{"formula": "AuCu2AsSe3S", "sg": "Cm", "xc": "DFT-PBE", "length of lattice vector a [Å]": 8.154, "lattice constant b [Å]": 8.003, "lattice parameter c [Å]": 5.573, "calculated density [g/cm³]": 6.100, "mean NN distance [Å]": 2.373, "conventional unit cell angle β [deg]": 90.54}
{"formula": "TaSbO₅", "sg": "#107", "xc": "MACE-MPA-0+D3(BJ) (machine-learned potential)", "softest optical mode frequency at q = 0 (negative if unstable) [cm-1]": -158.4}
{"formula": "GaInAsSb", "sg": "#25", "case": "+6.75% shear deformation between [100] and [010]", "xc": "DFT-PBE", "strain energy [meV atom⁻¹]": 7.523, "shearing stress [GPa]": 1.211}
{"formula": "GeSi₃C₃Sn", "sg": "#6", "case": "+1.5% [001] uniaxial strain, lateral dimensions fixed", "xc": "PW91", "average DOS within approximately ±0.4 eV of the Fermi level [states/eV per atom]": 0.091}
{"formula": "Li₈S₃O", "sg": "#221", "case": "+0.75% (001) biaxial strain", "xc": "PBEsol+D3(BJ)", "strain energy [meV atom⁻¹]": 0.510, "average in-plane stress (tensile positive) [GPa]": 0.923}
{"formula": "MoSTe", "case": "isolated sheet, +3% in-plane biaxial strain", "xc": "DFT-PBEsol", "remark": "doubtful", "electron affinity χ [eV]": 3.8}
{"formula": "copper indium sulfide", "sg": "#156", "xc": "PET-MAD-S 1.6 (machine-learned potential)", "formation energy from the elements [eV atom⁻¹]": -0.6, "experiment": "CuInS2 (I-42d): formation enthalpy = -222 kJ/mol (give or take 0.034, from 902 to 1,110 K, by Knudsen-cell mass spectrometry)"}
{"formula": "intermetallic Ga₂Al", "sg": "#139", "xc": "optB88-vdW", "remark": "doubtful", "⟨v_F⟩ [10⁵ m/s]": 12.45}
{"formula": "TaTiN₂ (tantalum titanium nitride)", "sg": "#187", "xc": "PET-OMAD-S (machine-learned potential)", "remark": "without LO-TO splitting", "highest Γ-point phonon frequency [cm-1]": 613}
{"formula": "TiTa2NbC4", "sg": "R3m", "case": "+2% biaxial strain in the (0001) plane", "xc": "DFT-PBEsol", "average DOS within approximately ±0.2 eV of the Fermi level [states/eV per atom]": 0.327, "strain energy [meV atom⁻¹]": 16.35, "average in-plane stress (tensile positive) [GPa]": 11.91}
{"formula": "Al4WC5", "sg": "R-3m", "xc": "DFT-PBEsol", "calculated density [g/cm³]": 6.017, "mean NN distance [Å]": 2.117, "length of lattice vector a [Å]": 2.963, "lattice parameter c [Å]": 38.31, "mean Al-site bond distance (CN = 6) [Å]": 2.133}
{"formula": "KScTi₂O₆ (potassium scandium titanium oxide)", "sg": "#123", "xc": "PET-OMat-S (machine-learned potential)", "bulk modulus K [GPa]": 174}
{"formula": "VMoH (vanadium molybdenum hydride)", "sg": "#8", "xc": "DFT-PBEsol", "mean distance between the V site and its first-shell neighbors [Å]": 1.748}
{"formula": "Li₂TaNbO₆ (lithium tantalum niobium oxide)", "sg": "#12", "xc": "DFT (LDA)", "length of lattice vector a [Å]": 4.991, "lattice constant b [Å]": 9.523, "lattice parameter c [Å]": 9.863, "calculated density [g/cm³]": 5.586, "mean NN distance [Å]": 1.968, "conventional unit cell angle β [deg]": 103.3}
{"formula": "SbVC2", "sg": "R3m", "xc": "HSE03", "computed electronic band gap [eV]": 0.2}
{"formula": "YGaN2", "sg": "P3m1", "case": "at 3 GPa", "xc": "DFT-HSE06", "computed minimum vertical band gap [eV]": 2.128}
{"formula": "boron antimonide", "sg": "#216", "xc": "PBE+D3", "computed minimum vertical band gap [eV]": 2.639}
{"formula": "Zr2SnTiO8", "sg": "I-42m", "xc": "r2SCAN+rVV10", "average volume per atom [Å^3/atom]": 11}
{"formula": "TaGeSi", "sg": "#107", "xc": "MACE-MPA-0 (machine-learned potential)", "average volume per atom [Å^3/atom]": 15}
{"formula": "ZrSiC2", "sg": "P63mc", "case": "+1% biaxial strain in the (0001) plane", "xc": "DFT-PBEsol", "ε_⊥ (normal to the (0001) plane) [%]": -0.540}
{"formula": "magnesium germanium nitride", "sg": "#156", "xc": "DFT-PBE", "remark": "without LO-TO splitting", "highest Γ-point phonon frequency [cm-1]": 791}
{"formula": "intermetallic Fe₂Pt₃PdNi₂", "sg": "#25", "xc": "DFT-PBE", "average DOS within approximately ±0.2 eV of the Fermi level [states/eV per atom]": 0.885, "spin polarisation near the Fermi level [%]": -55.75, "highest spin magnetic moment among all atomic sites [μB]": 3.163}
{"formula": "CdBiS2Cl", "sg": "Pnma", "case": "-3% biaxial strain in the (100) plane, other dimensions held", "xc": "DFT-PBE", "computed electronic band gap [eV]": 2.2}
{"formula": "V₃Fe₈CdO₁₆ (vanadium iron cadmium oxide)", "sg": "#25", "xc": "DFT-r2SCAN", "highest spin magnetic moment among all atomic sites [μB]": 4.010}
{"formula": "LaRhGe₃ (lanthanum rhodium germanide)", "sg": "#107", "xc": "BLYP", "average DOS within approximately ±0.2 eV of the Fermi level [states/eV per atom]": 0.344}
{"formula": "hafnium diboride", "sg": "#191", "case": "in the NbB₂ lattice", "xc": "DFT-PBEsol", "average DOS within approximately ±0.2 eV of the Fermi level [states/eV per atom]": 0.099}
{"formula": "YGaAl₂N₄ (yttrium gallium aluminum nitride)", "sg": "#111", "case": "in the ScGaAl₂N₄ lattice", "xc": "PET-OMat-S (machine-learned potential)", "remark": "without LO-TO splitting", "highest Γ-point phonon frequency [cm-1]": 718}
{"formula": "EuSrNF", "sg": "#160", "xc": "SevenNet-0 (machine-learned potential)", "average volume per atom [Å^3/atom]": 18}
{"formula": "β-Sn3N4", "sg": "P63/m", "xc": "PBE+D3", "average volume per atom [Å^3/atom]": 17}
{"formula": "Mg4SSeTe2", "sg": "P3m1", "xc": "DFT-PBE", "bulk modulus K [GPa]": 40}
{"formula": "Al2NP", "sg": "R3m", "case": "+2% uniaxial strain along [1-100]", "xc": "DFT-PBEsol", "softest optical mode frequency at q = 0 (negative if unstable) [cm-1]": 145.7}
{"formula": "Ni3Au", "sg": "Cmmm", "case": "on the lattice of Ni3Cu", "xc": "DFT-PBE", "average DOS within approximately ±0.2 eV of the Fermi level [states/eV per atom]": 1.132, "⟨v_F⟩ [10⁵ m/s]": 3.113, "spin polarisation near the Fermi level [%]": -64.38, "highest spin magnetic moment among all atomic sites [μB]": 0.562}